DFT-PBEsol run on wurtzite ZnS, +0.75% (0001) biaxial strain finished: volume per atom = 19.4 Å³/atom; vs measured: unstrained ZnS (P63mc): volume = 19.81 Å³/atom (diffraction)
WC run on Na (Im-3m), input structure in space group I-43d (remark: doubtful: it includes the strain energy of another functional's geometry) finished: energy relative to bcc = 0.07 meV atom⁻¹
r2SCAN+D3(BJ) run on AlAs, +1.5% biaxial strain parallel to (110), zero out-of-plane strain (remark: without LO-TO splitting) finished: highest Γ-point phonon frequency = 354 1/cm; vs measured: unstrained AlAs (zinc blende, F-43m): highest zone-centre phonon = 363 cm⁻¹ (Raman)
DFT-PBE run on AlBP2 (P-4m2), -2.25% (110) biaxial strain finished: lowest zone-centre optic mode frequency (negative when imaginary) = 181.9 1/cm
DFT-PBEsol run on B2 WMo (Pm-3m) finished: volume per atom = 15.5 Å³/atom
LDA+SOC run on antifluorite Li2Se, +1% (001) biaxial strain finished: harmonic average of the effective mass of holes over crystal directions = 0.539 m0
DFT (LDA) run on antifluorite Na2Te, at 6 GPa finished: calculated band gap = 2.78 eV
LAK run on wurtzite HgS (remark: doubtful: the gap is so narrow that the bands may be crossed or inverted) finished: calculated band gap = 0.14 eV; vs measured: HgS (P3121): band gap = 2.0 eV (red form)
DFT-PBE run on fluorite-type NiSi2 finished: mean density of states in a window of roughly ±0.2 eV centred on E_F = 0.304 states/eV per atom, mean magnitude of the group velocity on the Fermi surface = 6.914 10⁵ m/s, direction-averaged Drude plasma frequency = 5.670 eV, direction-averaged ρλ = 12.45 10⁻¹⁶ Ω m²; vs measured: plasma energy = 4.6 eV
rev-vdW-DF2 run on ordered Mg0.75Hg0.25Se (P-43m) finished: electron effective mass m* = 0.12 m0
mBJ run on ordered Sc0.5In0.5N (P-4m2), +2% (001) biaxial strain finished: calculated band gap = 2.42 eV
DFT-PBEsol run on BGaP2 (P-4m2) finished: θ_D from elastic constants = 618.6 K
DFT-PBEsol run on frankdicksonite (BaF2), at 12 GPa finished: Poisson's ratio from the Hill-averaged bulk and shear moduli = 0.401, longitudinal sound velocity v_l (polycrystalline) = 5.056 km s⁻¹, transverse wave speed c_T in a polycrystalline solid = 2.052 km s⁻¹, θ_D from elastic constants = 270.5 K; vs measured: BaF2 (cubic, Fm-3m) at ambient pressure: Debye temperature = 282 K; BaF2 (fluorite, Fm-3m) at ambient pressure: Poisson's ratio = 0.31, longitudinal speed of sound = 4.35 km/s (polycrystal), transverse speed of sound = 2.28 km/s (polycrystal)
r2SCAN+D3(BJ) run on cubic K3Bi finished: electron effective mass m* = 0.11 m0
DFT-PBEsol run on BN (P6_3/mmc) finished: mass density = 3.853 g/cm³, mean nearest-neighbor separation = 1.749 Å, unit cell dimension a = 2.484 Å, c-axis length = 4.004 Å, closest interatomic contact involving boron = 1.749 Å; vs measured: BN (zincblende, F-43m): density = 3.45 g/cm³ (experimental, not X-ray)
DFT-PBEsol run on InAs, at 3 GPa (remark: without LO-TO splitting) finished: highest Γ-point phonon frequency = 223 1/cm; vs measured: InAs (F-43m) at ambient pressure: highest zone-centre phonon = 221.8 cm⁻¹ (polycrystal, 295 K, micro-Raman)
rev-vdW-DF2 run on body-centered cubic Rb finished: mean density of states in a window of roughly ±0.2 eV centred on E_F = 0.897 states/eV per atom, mean magnitude of the group velocity on the Fermi surface = 7.226 10⁵ m/s
DFT (LDA) run on WAs (I4_1md) finished: volume per atom = 15.7 Å³/atom
r2SCAN+D3(BJ) run on H2CdO2 (P-3m1), -2.4% biaxial strain in the (0001) plane (remark: doubtful) finished: harmonic average of the effective mass of holes over crystal directions = 1.132 m0
MACE-MPA-0 (machine-learned potential) run on rock-salt YS (Fm-3m) finished: incompressibility = 90 GPa; vs measured: bulk modulus = 93 GPa
DFT-PBEsol run on B2 RhAl (Pm-3m), at 6 GPa finished: mean density of states in a window of roughly ±0.2 eV centred on E_F = 0.258 states/eV per atom, mean magnitude of the group velocity on the Fermi surface = 5.290 10⁵ m/s, G_VRH = 110.8 GPa, aggregate Young's modulus Y (VRH) = 288.2 GPa, single-crystal elastic constant C11 = 353.4 GPa, single-crystal elastic constant C12 = 183.8 GPa
DFT-PBEsol run on zinc-blende CdS (F-43m) finished: G_VRH = 17.68 GPa, aggregate Young's modulus Y (VRH) = 48.42 GPa, single-crystal elastic constant C11 = 74.72 GPa, single-crystal elastic constant C12 = 55.50 GPa, single-crystal elastic constant C44 = 26.56 GPa; vs measured: CdS (hexagonal, P63mc): shear modulus = 15 GPa (polycrystal, 293 K), Young's modulus = 42 GPa (293 K, polycrystal average from single-crystal data)
DFT-PBEsol run on CsCl-type IrAl, -0.5% (001) biaxial strain finished: mass density = 13.69 g/cm³, mean nearest-neighbor separation = 2.585 Å, shortest bond length from Ir to its first coordination sphere = 2.585 Å, longest center-to-vertex distance in the Ir coordination polyhedron = 2.585 Å, relative change in the (001) interplanar spacing = 0.558 %; vs measured: unstrained IrAl (Pm-3m): density = 13.709 g/cm³ (X-ray)
AM05 run on rock-salt SrSe (Fm-3m) finished: electron effective mass m* = 0.38 m0
DFT-PBEsol run on SrAlSiH (P3m1), -2.25% (0001) biaxial strain finished: transverse wave speed c_T in a polycrystalline solid = 3.682 km s⁻¹, θ_D from elastic constants = 463.8 K
DFT-PBEsol run on Rb2SiF6 (Fm-3m) finished: lowest zone-centre optic mode frequency (negative when imaginary) = 68.46 1/cm
DFT (LDA) run on Ta (Im-3m) finished: volume per atom = 17.1 Å³/atom; vs measured: volume = 18.06 Å³/atom (diffraction)
DFT-r2SCAN run on HfWC2 (P-3m1), lattice parameters set to HfTaC2 values finished: mean density of states in a window of roughly ±0.2 eV centred on E_F = 0.361 states/eV per atom, mean magnitude of the group velocity on the Fermi surface = 3.843 10⁵ m/s, direction-averaged Drude plasma frequency = 3.587 eV, intraband plasma frequency ω_p (E ∥ ab) = 3.704 eV, c-axis unscreened plasma energy = 3.339 eV, direction-averaged ρλ = 15.78 10⁻¹⁶ Ω m²
PET-OMat-S (machine-learned potential) run on VB2 (P6/mmm), lattice parameters set to TaB2 values finished: incompressibility = 129 GPa; vs measured: unstrained VB2 (P6/mmm): bulk modulus = 322 GPa
DFT-PBEsol run on YGaN2 (P3m1), -0.75% (11-20) biaxial strain finished: volume per atom = 14.5 Å³/atom
DFT-PBEsol run on InI (Cmcm), at 4 GPa finished: unit cell dimension a = 4.568 Å, unit cell dimension b = 11.94 Å, c-axis length = 4.461 Å, mass density = 6.597 g/cm³, mean nearest-neighbor separation = 3.117 Å, shortest bond length from I to its first coordination sphere = 3.117 Å; vs measured: InI (Cmcm): a = 4.763, b = 12.781, c = 4.909 Å (diffraction, on the paper's own axes); InI (orthorhombic, Cmcm) at ambient pressure: density = 5.32 g/cm³ (298 K)
DFT-PBEsol run on Cs2GeF6 (Fm-3m) finished: incompressibility = 18 GPa